First-principles data

Li4AlRhO6 in C2 / DFT-r2SCAN / volume: 8.5 Å³ per atom
YZnGa in P63/mmc / DFT-r2SCAN / volume: 20.1 Å³ per atom
Ga7Cu5Ba in Imm2, No. 44 / DFT-r2SCAN / volume: 15.9 Å³ per atom
RbNa2GeF8 in P2/m / DFT-r2SCAN / volume: 15.1 Å³ per atom
GaNi6Se2 in I4mm, No. 107 / DFT-r2SCAN / volume: 13.1 Å³ per atom
Au3LaSi2 in C2/m, No. 12 / DFT-r2SCAN / volume: 19.7 Å³ per atom
Y13Ru2 in P-1 / DFT-r2SCAN / volume: 31.2 Å³ per atom
MoLi5O5 in C2/m, No. 12 / r2SCAN+U / volume: 9.5 Å³ per atom
ErNd2Cs3Se6 in C2/m, No. 12 / r2SCAN+rVV10 / volume: 33.2 Å³ per atom
Ta2V3C4 in C2/m / DFT-r2SCAN / volume: 10.6 Å³ per atom
FeVSi in Amm2, No. 38 / DFT-r2SCAN / volume: 12.2 Å³ per atom
Pb2TlPt2PdCe3 in Amm2, No. 38 / DFT-r2SCAN / volume: 24.1 Å³ per atom
In2ScY4 in R-3m, No. 166 / DFT-r2SCAN / volume: 28.6 Å³ per atom
6H-perovskite Ru2SmBa3O9 / DFT-r2SCAN / volume: 15.0 Å³ per atom [lab value: volume 14.85 Å³/atom (diffraction)]
ZnMgCa4 in F-43m, No. 216 / DFT-r2SCAN / volume: 33.3 Å³ per atom
ZnDyPO in R-3m, No. 166 / DFT-r2SCAN / volume: 16.3 Å³ per atom
GaAuCu14 in Amm2, No. 38 / DFT-r2SCAN / volume: 12.1 Å³ per atom
K5FrCl6 in C2/m, No. 12 / r2SCAN+rVV10 / volume: 32.7 Å³ per atom
AlMnMg14 in P-6m2, No. 187 / DFT-r2SCAN / volume: 21.5 Å³ per atom
In2Au4Ag3 in C2/m, No. 12 / DFT-r2SCAN / volume: 18.2 Å³ per atom
UV2O8 (uranyl metavanadate) in Pnma, No. 62 / DFT-r2SCAN / volume: 16.8 Å³ per atom [lab value: volume 15.90 Å³/atom (diffraction)]
Zn2Y6Sb in Immm, No. 71 / DFT-r2SCAN / volume: 27.6 Å³ per atom
CuAgLi2F6 in P21/c, No. 14 / r2SCAN+U / volume: 11.2 Å³ per atom
Co2SrAsN in Cmcm, No. 63 / DFT-r2SCAN / volume: 14.8 Å³ per atom